Calculated properties

Calculations on rhombohedral CY5 [R-3m] with DFT-PBEsol yield a volume of 27 Å³/atom. Calculations on tetragonal HfNi2Si4Zr [P4mm] with MACE-MPA-0 (machine-learned potential) yield a volume of 15 Å³/atom. Calculations on hexagonal Ga2MgTi2Zn [P-6m2] ((1+1) SL) with HSEsol yield a volume of 16 Å³/atom. With mBEEF, we obtain for monoclinic Ni3Pd3Sn2 [P21/m] ((2+2) SL) (remark: doubtful: it includes the strain energy of another functional's geometry) a formation energy of -0.3 eV/atom. With DFT-HSE06, we obtain for monoclinic ordered GeSe0.5Te0.5 [Pm] a theoretical band gap of 0.2 eV. Calculations on orthorhombic Cr2LuO8Y [Pmma] ((2+2) SL) with DFT-r2SCAN yield a volume of 13 Å³/atom. With DFT (LDA), we obtain for tetragonal FeGa2Ir4Zn [P4/mmm] (remark: doubtful) a magnetocrystalline anisotropy (positive for an easy axis) of -0.136 meV/atom and a magnetocrystalline anisotropy per volume (positive for an easy axis) of -1.658 MJ/m³. Calculations on MnNi2Pd2Cu3 [P4mm] (1 + 1 superlattice) with DFT-r2SCAN yield a net magnetic moment of 0.6 μB/atom. Calculations on tetragonal GaNiZn [P42/mmc] with DFT-PBEsol yield a formation energy of -0.3 eV/atom. With DFT (LDA), we obtain for L12 Pt3Ti [Pm-3m] (remark: doubtful: the average over energy may be far from the value at the Fermi level itself, and can even change the other way) a density of states within about 0.4 eV of the Fermi level of 0.783 states/eV per atom. With PBEsol+U, we obtain for anatase (titanium(IV) oxide) a volume of 12 Å³/atom. Experiment gives it a volume of 11.17 Å³/atom (diffraction). Calculations on orthorhombic CCoIrMgRu [Pmm2] ((2+2) SL) with DFT-HSE06 yield a theoretical band gap of 0.0 eV. With DFT-PBEsol, we obtain for Cd4SeTe3 [P3m1] a volume of 32 Å³/atom. Calculations on hexagonal BaCsSb [P63/mmc] with DFT-HSE06 yield a bulk modulus of 22 GPa. Calculations on trigonal AlCu2GaO4 [P-3m1] ((1+1) SL) with DFT-PBEsol (remark: doubtful: two programs disagree under PBEsol) yield a hole mass (harmonic mean over directions) of 2.877 m_e. With DFT-r2SCAN, we obtain for hexagonal AsRbZn [P63/mmc] an elastic constant C33 of 50.33 GPa, an elastic constant C44 of 15.91 GPa, a highest zone-centre vibration of the computed cell of 236.6 cm⁻¹, a Poisson's ratio (Hill average) of 0.215, a longitudinal speed of sound in a polycrystal of 3.949 km/s and a transverse speed of sound in a polycrystal of 2.380 km/s. With DFT-PBEsol, we obtain for monoclinic Ba2Cu2La2S3Se3 [Pm] ((1+1) SL) a volume of 27 Å³/atom. With HISS+SOC, we obtain for rhombohedral Cd2NSc [R-3m] a theoretical band gap of 0.0 eV. With sX-LDA, we obtain for tetragonal GeNbO4 [P-421m] ((2+2) SL) a theoretical band gap of 0.0 eV. Calculations on a 2D sheet of AsNi2Se2 (bilayer, one layer rotated by 180°, Se directly above Se) with DFT-r2SCAN yield a work function of 5.4 eV. With DFT-HSE06, we obtain for cubic antiperovskite OSiSr3 [Pm-3m] a formation energy of -1.3 eV/atom. With DFT-r2SCAN, we obtain for rhombohedral CdPd2W [R-3m] a density of states within about 0.4 eV of the Fermi level of 0.710 states/eV per atom. With RPA@r2SCAN, we obtain for rhombohedral niobium diboride (NbB2) [R-3m] a formation energy of -0.7 eV/atom. Measurements on NbB2 (hexagonal, P6/mmm) find a formation enthalpy of -246.9 kJ/mol. Calculations on monoclinic AgAuHfHgLi2 [Pc] ((2+2) SL) with DFT-HSE06 yield a density of states within about 0.4 eV of the Fermi level of 0.315 states/eV per atom.